| Compound | Space group | Case | Method | Calculated E_g [eV] | experiment |
|---|---|---|---|---|---|
| krypton | P6₃/mmc | - | evGW0@PBEsol | 11.9 | Kr (Fm-3m): band gap 11.6 eV (exciton series limit in absorption and reflection) |
| intermetallic NbCo₂Cu₃Al₂ | P3m1 | - | r2SCAN | 0.0 | - |
| Ge₆S₃Se₂Te | Cm | - | HSE06 | 0.4 | - |
| intermetallic Pt₂CuAl | P2/m | -1% [001] uniaxial strain | AM05 | 0.0 | - |